Simulation summary

Calculations on Ti3Pt4Bi4 [I-42m] with GW (G0W0@HSE06) yield a calculated min. direct gap of 1.427 eV.
With PET-OMAD-S (machine-learned potential), we obtain for antifluorite dimagnesium carbide an atomic volume of 13.3 Å³ per atom.
Calculations on MgNbFeAl [F-43m] (on the lattice of MgNbRuAl) with PBE0 yield a calculated min. direct gap of 2.090 eV and a largest atomic spin magnetic moment of 0.021 Bohr magnetons.
Calculations on C13H12N2O2 [P-1] (at 1 GPa) with HSE06+D3(BJ) (remark: doubtful: the cell isn't fully relaxed) yield an atomic volume of 8.7 Å³ per atom. Measurements on C13H12N2O2 (P-1) at ambient pressure find a volume of 10.06 Å³/atom (298 K, diffraction).
With PBEsol, we obtain for Cs2CuF4 [I4/mmm] an atomic volume of 18.3 Å³ per atom.
With PBEsol, we obtain for HfSnS2Te2 [Imma] (-2.4% biaxial strain in the (001) plane) a DOS near EF (about ±0.4 eV) of 0.321 states/eV per atom, an energy difference ΔE with respect to the unstrained lattice of 6.289 meV atom⁻¹ and a mean in-plane stress σ∥ (positive = tensile) of -1.685 GPa.
With SCAN, we obtain for Zr3Se5Te [R3] (-1.5% biaxial strain in the (0001) plane) a calculated band-gap energy of 0.22 eV.
Calculations on Ru2Ge [P-62m] with r2SCAN yield a bulk modulus B0 of 242 GPa.
With r2SCAN, we obtain for Hf2PtGe [P21/m] (on the lattice of Hf2CoGe) a calculated band-gap energy of 0.00 eV.
With PBEsol, we obtain for Cu3Fe2Co [Pm] a smallest first-neighbour distance of iron of 2.426 Å and a first-shell Fe bond distance (max.) of 2.645 Å.
Calculations on In2O6BrCl [R3m] with BLYP yield a Debye temperature derived from elastic moduli of 146.2 K.
With LDA+SOC, we obtain for NbCrIr6 [P4/mmm] a net magnetic moment μ of 0.14 μB/atom.
Calculations on Hf4SnS9Se [P3m1] with HSE06+D3 yield an electron band mass of 0.54 mₑ.
Calculations on C8H4N2O2 [P21/c] with HSE06+D3 (remark: doubtful) yield an electron band mass of 2.80 mₑ.
Calculations on LiYbO2 [R-3m] with r2SCAN (remark: 4f levels left out) yield a hole effective mass mh* harmonically averaged over directions of 1.713 mₑ.
With Stillinger-Weber (force field), we obtain for Hg3ZnSTe3 [R3m] (+5.4% shear strain between [11-20] and [0001]) an energy difference ΔE with respect to the unstrained lattice of 3.916 meV atom⁻¹ and a shearing stress (τ) of 0.764 GPa.
With HISS+SOC, we obtain for AgAuNiSb [P3m1] a calculated band-gap energy of 0.00 eV.
With HSE06, we obtain for Ba2Cu3Se2Te2 [I4/mmm] a DOS near EF (about ±0.2 eV) of 0.102 states/eV per atom.
With GFN1-xTB (tight binding), we obtain for body-centered cubic niobium (-1.6% biaxial strain in the (110) plane) an energy difference ΔE with respect to the unstrained lattice of 3.864 meV atom⁻¹ and a mean in-plane stress σ∥ (positive = tensile) of -2.763 GPa.
With HSE06, we obtain for beta-Li3TaO4 [C2/c] (-3% uniaxial strain along [100]) a calculated band-gap energy of 6.24 eV. Measurements on unstrained Li3TaO4 (C2/c) find a smallest direct gap of 4.85 eV (diffuse reflectance).
Calculations on MgHgPb2As4 [I-4] with HSE06 yield a calculated band-gap energy of 0.00 eV.
With HSE06+D3, we obtain for C9H4IN3S2 [P21/c] a calculated min. direct gap of 2.553 eV.
With PBEsol, we obtain for BaHfAs2O8 [P-3m1] a calculated min. direct gap of 3.803 eV.
Calculations on CsO2Cl [Cmcm] (+1.5% biaxial strain in the (100) plane) with r2SCAN yield a hole effective mass mh* harmonically averaged over directions of 2.130 mₑ.